Calculated properties

ScBi2FeO6 [#148] by LAK => magnetization M 0.50 μ_B/atom
CdCo3V4O12 [#204] by BEEF-vdW => magnetization M 0.42 μ_B/atom
NiTaF6 [#225], keeping the PdTaF6 lattice by r2SCAN meta-GGA => magnetization M 0.13 μ_B/atom
Cr2Co8In5Ga [#139] by mBEEF => magnetization M 0.70 μ_B/atom
Ba2PdNiSb2 [P-6m2], +1.2% biaxial strain in the (0001) plane by v2-sregTM => magnetization M 0.07 μ_B/atom
VSn3Se8 [#164] by r2SCAN+D3(BJ) => magnetization M 0.10 μ_B/atom
CrBr2 [#12] by PBEsol+SOC => magnetization M 0.00 μ_B/atom
NaCrO2 [#12] by SCAN+rVV10 => magnetization M 0.00 μ_B/atom
Eu4MgIn3 [R-3m] by DFT (PBEsol) => magnetization M 3.52 μ_B/atom
NbMn8Ni3 [#156] by vdW-DF-C09 => magnetization M 0.00 μ_B/atom
orthorhombic perovskite CaVO3, at p = 8 GPa by DFT (PBEsol) => magnetization M 0.04 μ_B/atom
Np3Se4 [#220] by DFT (PBEsol) => magnetization M 1.86 μ_B/atom
MoAgCl6 [#148], -1% axial strain in the [1-100] direction by r2SCAN meta-GGA => magnetization M 0.12 μ_B/atom
quaternary Heusler MnFeCoGa [#216] by WC => magnetization M 0.76 μ_B/atom; vs experimental value: saturation moment per atom = 0.8025 μB (5 K, SQUID magnetometry)
1T-Li2NiO2, parallel (FM) spin order by r2SCAN50 => magnetization M 0.40 μ_B/atom
RhCo5Ni4 [#156], biaxially strained by -1.5% in the (0001) plane by r2SCAN meta-GGA => magnetization M 1.24 μ_B/atom